Calculated properties

formula & symmetry & system & theory & remark & result & lab value \\
\hline
akimotoite (magnesium metasilicate) & No. 148 & 2.5 GPa & rigid-ion Morse (force field) & - & relative enthalpy ΔH vs. the Cm polymorph -129.4 meV atom⁻¹ & - \\
tetragonal Fe₂PtNi₉ & No. 123 & - & LDA & - & density of electronic states g(E) within roughly 0.4 eV on either side of the Fermi level 1.137 states/eV per atom; near-E_F spin polarization -50.62 %; largest on-site spin moment 2.773 μB & - \\
half-Heusler MnPdSb & F-43m & - & GGA-PBE & - & density of electronic states g(E) within roughly 0.2 eV on either side of the Fermi level 0.317 states/eV per atom; average band velocity magnitude at E_F 7.575 10⁵ m/s; near-E_F spin polarization 40.65 %; largest on-site spin moment 4.224 μB & ordered moment 3.95 μB (half-Heusler, for Mn, spin moment only, XMCD sum rules) \\
cubic perovskite SRO & - & - & GGA-PBE & not the ground state & V/N 12.6 Å3/atom & SrRuO3 (Pnma): volume 12.08 Å³/atom (diffraction) \\
orthorhombic InGaAl₂P₃As & No. 38 & ordered Amm2 structure with 50% unlike-atom pairs & LDA & doubtful: it includes the strain energy of another functional's geometry & relative energy vs. Pmm2 ordering 12.01 meV atom⁻¹ & - \\
rhombohedral PdSnSb₂ & No. 160 & - & r²SCAN & doubtful: it includes the strain energy of another functional's geometry & formation energy from the elements -0.06 eV atom⁻¹ & - \\
Li2ZrWO6 & R3 & - & vdW-DF-cx & - & hole effective mass (harmonic mean over directions) 2.224 mₑ & - \\
orthorhombic CeAu₄Si₂ & No. 65 & (100)-plane biaxial strain: +3% & PW91 & doubtful & density of electronic states g(E) within roughly 0.2 eV on either side of the Fermi level 1.100 states/eV per atom & - \\
orthorhombic Sr₃P₄ & No. 43 & - & r²SCAN+rVV10 & doubtful: it includes the strain energy of another functional's geometry & formation energy from the elements -1.15 eV atom⁻¹ & - \\
wurtzite ZnS & P63mc & +2% biaxial strain in the (0001) plane & PET-MAD-S 1.6 (machine-learned potential) & - & elastic strain energy 7.167 meV atom⁻¹; direction-averaged in-plane stress σ_ip (positive for tension) 2.864 GPa & - \\
rhombohedral Hf₆ZrC₇ & No. 166 & - & GGA-PBEsol & - & density of electronic states g(E) within roughly 0.4 eV on either side of the Fermi level 0.151 states/eV per atom & - \\
NbCoSi & P-62m & - & r²SCAN & - & V/N 13.2 Å3/atom & - \\
triclinic MnFeB₂O₆ & No. 2 & - & r²SCAN & - & magnetic moment 0.00 μB per atom & - \\
orthorhombic Ge₂Si & No. 74 & under +1.5% shear between [001] and [100] & GGA-PBEsol & - & calculated minimum vertical band gap 0.296 eV & - \\
rhombohedral LaLuCO & No. 160 & -3% uniaxial strain parallel to [0001] & SevenNet-0 (machine-learned potential) & - & lowest zone-centre optic mode frequency (negative when imaginary) 79.04 cm-1 & - \\
monoclinic Fe₂GeSi & No. 4 & 1.5 GPa & GGA-PBE & - & density of electronic states g(E) within roughly 0.2 eV on either side of the Fermi level 0.856 states/eV per atom; near-E_F spin polarization -61.30 %; largest on-site spin moment 1.087 μB & - \\